{"formula": "ordered Mg₀.₄Cd₀.₆S", "sg": "#166", "case": "-1% biaxial strain in the (10-10) plane", "xc": "DFT (r2SCAN)", "volume per atom [Å³ per atom]": 19.0}
{"formula": "CaLa2Ga3", "sg": "P4/mmm", "case": "-1.2% uniaxial strain along [001]", "xc": "DFT (r2SCAN)", "volume per atom [Å³ per atom]": 26.0}
{"formula": "NiPSe3", "sg": "C2/m", "case": "+1.2% biaxial strain in the (001) plane", "xc": "r2SCAN+rVV10", "remark": "not the ground state", "volume per atom [Å³ per atom]": 22.0}
{"formula": "Ta₈Pd", "sg": "#139", "case": "at 3 GPa", "xc": "hybrid DFT (HSE06)", "volume per atom [Å³ per atom]": 17.4}
{"formula": "ScAu2Sn", "sg": "P4/mmm", "xc": "HISS+SOC", "volume per atom [Å³ per atom]": 19.4}
{"formula": "rock-salt ZnS", "sg": "Fm-3m", "xc": "PET-MAD-S 1.6 (machine-learned potential)", "volume per atom [Å³ per atom]": 16.2, "expt.": "ZnS (4-layer polytype, P63mc): volume 19.81 Å³/atom (diffraction)"}
{"formula": "AgSnGaF₆", "sg": "#149", "case": "at 20 GPa", "xc": "PET-OMat-S (machine-learned potential)", "volume per atom [Å³ per atom]": 12.3}
{"formula": "LiRhS₂", "sg": "#166", "xc": "hybrid DFT (HSE06)", "volume per atom [Å³ per atom]": 15.7}
{"formula": "TlCdFCl₂", "sg": "#11", "xc": "rVV10", "volume per atom [Å³ per atom]": 24.7}
{"formula": "cinnabar-type CdTe", "sg": "P3121", "xc": "DFT (r2SCAN)", "volume per atom [Å³ per atom]": 31.4, "expt.": "CdTe (F-43m): volume 34.01 Å³/atom (diffraction)"}
{"formula": "AsSeCl", "sg": "#12", "case": "at 3 GPa", "xc": "optB88-vdW", "volume per atom [Å³ per atom]": 23.0}
{"formula": "VRu₂Zn", "sg": "#123", "case": "-1.5% uniaxial strain along [110]", "xc": "DFT (PBEsol)", "volume per atom [Å³ per atom]": 13.1}
{"formula": "ScGaB2N4", "sg": "Cmmm", "xc": "DFT (LDA)", "volume per atom [Å³ per atom]": 8.2}
{"formula": "ordered MgS₀.₂₅Se₀.₇₅", "sg": "#38", "xc": "TM", "volume per atom [Å³ per atom]": 25.0}
{"formula": "IrGe2", "sg": "Fm-3m", "xc": "DFT (r2SCAN)", "volume per atom [Å³ per atom]": 17.3}
{"formula": "GaAl3PAs3", "sg": "Cm", "xc": "DFT (r2SCAN)", "volume per atom [Å³ per atom]": 22.2}
{"formula": "Pd₃Si₂", "sg": "#166", "xc": "MACE-MPA-0 (machine-learned potential)", "volume per atom [Å³ per atom]": 14.9}
{"formula": "BaYAgSe₃", "sg": "#63", "xc": "DFT (PBEsol)", "volume per atom [Å³ per atom]": 25.9, "expt.": "volume 26.36 Å³/atom (diffraction)"}
{"formula": "Li₂PtO₃ (lithium platinate)", "sg": "#12", "case": "at 10 GPa", "xc": "r2SCAN+D3(BJ)", "volume per atom [Å³ per atom]": 8.5}
{"formula": "Na₂MgSbH", "sg": "#123", "xc": "PET-MAD-S 1.6 (machine-learned potential)", "volume per atom [Å³ per atom]": 19.1}
{"formula": "LaMnSi₃", "sg": "#107", "xc": "PET-OMat-S (machine-learned potential)", "volume per atom [Å³ per atom]": 17.6}
{"formula": "ZnInCd3", "sg": "Cm", "xc": "DFT (r2SCAN)", "volume per atom [Å³ per atom]": 22.8}
{"formula": "Al₂NP", "sg": "#25", "xc": "DFT (PBEsol)", "volume per atom [Å³ per atom]": 14.5}
{"formula": "NaSnBr₃ (sodium tin bromide)", "sg": "#36", "case": "+1% biaxial strain in the (010) plane", "xc": "r2SCAN+rVV10", "volume per atom [Å³ per atom]": 31.9}